Computed values

Crystal  Symmetry  Case  experiment  Functional  Remark  Volume [Å³ per atom]
Na₂LiTaS₄ (sodium lithium tantalum sulfide)  P-42m, no. 111  -  -  HSE06 hybrid DFT  -  36
Ag-In-Au-Sn compound Ag₂InAuSn₂  P-4m2, no. 115  -  -  HSE06 hybrid DFT  -  24
LiO (lithium oxide)  P4₂/mnm, no. 136  uniaxially strained by -0.8% along [100]  unstrained LiO (P63/mmc): volume 8.47 Å³/atom (diffraction)  r2SCAN meta-GGA  -  10
BaSrHfS₄ (barium strontium hafnium sulfide)  P2₁/m, no. 11  -  -  MACE-MPA-0 (machine-learned potential)  -  30
Ru₃PtGeSi₃  P4mm, no. 99  -  -  HSE06 hybrid DFT  -  13
In4N3Sb  Pmm2  -  -  rVV10  -  20
W-Mo compound WMo₂  P-1, no. 2  (010) biaxial strain, ε = -3%  -  PET-MAD-S 1.6 (machine-learned potential)  -  15
RbPbI₃ (rubidium lead iodide)  I4/mcm, no. 140  -  -  HSE06 hybrid DFT  -  48
Cu3TaS3Te  R3m  -  -  rev-vdW-DF2  -  22
MoSi (molybdenum silicide)  P2₁3, no. 198  -  -  HSE06 hybrid DFT  -  14
MnTe₂ (manganese telluride)  P-3m1, no. 164  -  MnTe2 (Pa-3): volume 27.89 Å³/atom (diffraction)  rVV10  -  27
Ba₂CuO₃ (barium copper oxide)  Immm, no. 71  uniaxially strained by +0.5% along [001]  -  DFT (PBEsol)  -  17
Mg-Sc-Ti compound MgScTi  P4/nmm, no. 129  -  -  r2SCAN+rVV10  -  21
Ti-Cd-In compound Ti₁₀CdIn  C2/m, no. 12  uniaxially strained by -3% along [100]  -  PET-OMAD-S (machine-learned potential)  doubtful: it relaxed to a cell whose proportions differ from the given one's by over 8%  17
ordered Ga₀.₇₅Al₀.₂₅As  Pmm2, no. 25  -  -  GFN1-xTB (tight binding)  -  23
SnO₂ (tin oxide)  C2/m, no. 12  -  SnO2 (P42/mnm): volume 11.91 Å³/atom (diffraction)  r2SCAN meta-GGA  -  14
Ti3Ir  Immm  -  Ti3Ir (Pm-3n): volume 15.64 Å³/atom (diffraction)  HSE06 hybrid DFT  -  15
YHfB₄ (yttrium hafnium boride)  Immm, no. 71  -  -  DFT (PBEsol)  -  11
PtGaGe (platinum gallium germanide)  F-43m, no. 216  -  -  DFT-LDA  -  17
Ti-Pt-Ga compound TiPt₂Ga  P6₃/mmc, no. 194  -  -  DFT (PBEsol)  -  16
Ag₂GeTe₂S  Cmc2₁, no. 36  -  -  DFT-LDA  -  26
InBr (indium bromide)  Cmcm, no. 63  -  volume 32.67 Å³/atom (diffraction)  AM05  -  32
orthorhombic InVO₄  -  uniaxially strained by +1.6% along [100]  unstrained InVO4 (Cmcm): volume 13.53 Å³/atom (diffraction)  r2SCAN meta-GGA  -  14
Mg-Ca compound Mg₃Ca  Fm-3m, no. 225  -  -  vdW-DF  -  26